Computed values

We ran DD-RSH-CAM with spin-orbit coupling on SrMg3GeN4 (space group Cm) and found that its calculated band gap E_g is 3.04 eV.
When RbCeCuSe3 (space group Cmcm) is calculated with HSE06 hybrid DFT, the calculated band gap E_g is 1.64 eV.
Measurements on KSnAs (P63mc) find a band gap of 0.65 eV (powder, diffuse reflectance). We ran HSE06 hybrid DFT on KSnAs (space group P6_3mc) and found that its calculated band gap E_g is 0.92 eV.
Measurements on BaFe2Al9 (P6/mmm) find a band gap of 0 eV (hexagonal BaFe2Al9 type, metallic, no gap). When BaFe2Al9 (space group P6/mmm) is calculated with r2SCAN meta-GGA, the calculated band gap E_g is 0.00 eV.
When zinc-blende SnGe is calculated with r²SCAN+rVV10, the calculated band gap E_g is 0.00 eV.
When Cu2FeF9 (space group P-3m1) is calculated with r²SCAN+U, the calculated band gap E_g is 1.77 eV.
We ran r²SCAN+rVV10 on 1T-LiTiSe2 (space group P-3m1) and found that its calculated band gap E_g is 0.00 eV.
We ran HSE06 hybrid DFT on Bi2MgO5 (space group Pbca) and found that its calculated band gap E_g is 1.66 eV.
We ran r²SCAN+rVV10 on La3AlSi2 (space group Cmcm) and found that its calculated band gap E_g is 0.00 eV.
We ran HSE06 hybrid DFT on Hg4SeS3 (space group R3m) and found that its calculated band gap E_g is 0.00 eV.
When MnV2O5 (space group Cmcm) is calculated with HSE06 hybrid DFT, the calculated band gap E_g is 3.59 eV.
We ran HSE06 hybrid DFT on Ag2HgGeSeS3 (space group Pmn2_1) and found that its calculated band gap E_g is 1.10 eV.